Computed values

Calculations on YAG (yttrium aluminium garnet) with DFT (r2SCAN) yield a formation energy of -3.58 eV atom⁻¹. In the lab, it shows a formation enthalpy of -7177 kJ/mol, or -3.719 eV/atom (298 K, calorimetry).